Computed values

At the r2SCAN meta-GGA level, the (0001) surface of β-Sn3N4 (P63/m) (3.5 Å film) shows an ionization potential of 6.28 eV. In the lab, Sn3N4 (Fd-3m) shows an ionisation energy of 5.9 eV (film). According to HSE06@PBE, the (11-20) facet of rhombohedral indium gallium sulfide InGaS3 (R3c, no. 161) (9.5 Å slab) has an ionization potential of 7.14 eV.